First-principles data

## I3 Y1 (space group R-3)
r2SCAN+rVV10 results
volume per atom: 42 Å^3/atom
experiment: volume 42.23 Å³/atom (293 K, diffraction)

## tetragonal Mo5Si3 (space group I4/mcm)
r²SCAN results
magnetic moment: 0.0 μ_B/atom

## Co2 Si1 Ti1 (space group Fm-3m)
r²SCAN results
maximum on-site magnetic moment: 1.17 μB
saturation magnetization: 0.50 T
abs(P(E_F)): 100 %
E(lowest non-FM order) − E(FM): 144 meV per magnetic atom
experiment: saturation moment per atom 0.49 μB (L2_1)

## brucite Mg(OH)2 (0001) surface
r2SCAN+rVV10 results
valence band maximum below the vacuum level: 4.7 eV

## Ca1 O6 V4 (space group P21/m)
r2SCAN+U results
theoretical bandgap energy: 0.1 eV

## Nb2InC MAX phase (space group P63/mmc)
r²SCAN results
theoretical bandgap energy: 0.0 eV
experiment: band gap 0 eV (a metal, no gap)

## Ag2 Cu1 Ta1 Te4 (space group P-42m)
the RPA on formation and cohesion (on r2SCAN's orbitals) results
RPA atomization energy per atom: 3.47 eV atom⁻¹
formation energy from exact exchange plus RPA correlation (EXX+RPA): -0.257 eV atom⁻¹

## Dy4 Ni1 Zn1 (111) surface (space group F-43m), without spin polarization
r²SCAN results
surface energy: 1.1 J/m^2

## Nb1 O4 Sr2 (211) surface (space group I4/mmm)
r²SCAN results
surface energy: 1.0 J/m^2

## F6 Fe1 Zr1 (space group P-1)
PBEsol+DMFT at 600 K results
DMFT fractional weight of one magnetic ion species in the states at the poorer gap edge: 0.00 %

## Ag2 Mg1 Si1 Te4 (space group I-4)
r2SCAN+rVV10 results
ΔE_f: -0.3 eV atom⁻¹

## SiBr2Cl2 (space group C2/c)
rev-vdW-DF2 results
theoretical minimum vertical gap between the valence and conduction bands: 4.30 eV

## H2 N2 O2 (space group C2/c)
HSE results
theoretical bandgap energy: 5.2 eV

## Al1 Cu2 In1 S3 Se1 (space group P1)
r²SCAN results
ρ_calc: 4.49 g/cm3
energy relative to competing phases: 25 meV/atom
E_coh: 3.91 eV atom⁻¹

## Ba6 Br1 H2 N3 (space group C2/m)
HSE results
theoretical minimum vertical gap between the valence and conduction bands: 2.12 eV

## Cs2PtH6 (space group Fm-3m)
r²SCAN results
H2 release energy: 0.87 eV per molecule
mass loss as H2 in the first decomposition step: 0.43 %

## Nb2PdSe6 (space group C2/m)
r²SCAN results
magnetic moment: 0.0 μ_B/atom

## orthorhombic Sr2Si
HSE results
ΔE_f: -0.4 eV atom⁻¹
experiment: formation enthalpy -119.1 kJ/mol (powder, 298 K, Knudsen effusion mass spectrometry and weight loss)

## N2 Sc1 Ta1 (space group P63/mmc), plane: (0 0 1), along: 2 1 0
r²SCAN results
ideal shear strength: 26.6 GPa
shear strain γ at the maximum of the stress–strain curve: 18 %

## Al3 Ni1 Zr2 (11-20) surface (space group R-3m)
r²SCAN results
surface energy: 2.0 J/m^2

## CrTiSbO6 (space group P42nm)
r2SCAN+U results
shear modulus G: 115 GPa
E-modulus: 294 GPa

## O4 Sc1 W1 (space group Cmmm)
r2SCAN+U results
stabilisation energy of spiral magnetic order with respect to the lowest-energy collinear order: 0.2 meV per magnetic atom

## Ga1 O1 Ti3 (space group Cmcm)
r²SCAN results
ρ_calc: 5.67 g/cm3
energy relative to competing phases: -21 meV/atom
E_coh: 5.39 eV atom⁻¹
D(E_F): 0.65 per eV per atom

## Co2 Ge2 Y1 (space group I4/mmm)
r²SCAN results
maximum on-site magnetic moment: 0.92 μB
saturation magnetization: 0.00 T
abs(P(E_F)): 0.00 %
E(lowest non-FM order) − E(FM): -30 meV per magnetic atom

## Ir3Te8 (space group R-3)
r2SCAN+rVV10 results
ΔE_f: -0.3 eV atom⁻¹

## C4H2ON3ClF6 (space group P21/c)
r2SCAN+D4 results
shear modulus G: 3 GPa
E-modulus: 7 GPa

## TiIrO4 (space group Cmmm)
r²SCAN results
compression modulus: 264 GPa

## Ba1 I1 N1 Sr1 (space group R-3m)
r2SCAN+rVV10 results
ΔE_f: -1.3 eV atom⁻¹

## Cr1 In4 (110) surface (space group Im-3m)
r²SCAN results
vacuum work function: 3.8 eV

## Bi1 O4 Sc1 (space group P2/c)
r²SCAN results
shear modulus G: 69 GPa
E-modulus: 180 GPa

## F8 Na1 Y1 Zn2 (space group I422)
AFQMC on cohesion (against r2SCAN) results
ΔE_coh (AFQMC − DFT): -0.01 eV atom⁻¹

## Fe4 Ga11 Mn9 (space group Cmmm)
r²SCAN results
theoretical bandgap energy: 0.0 eV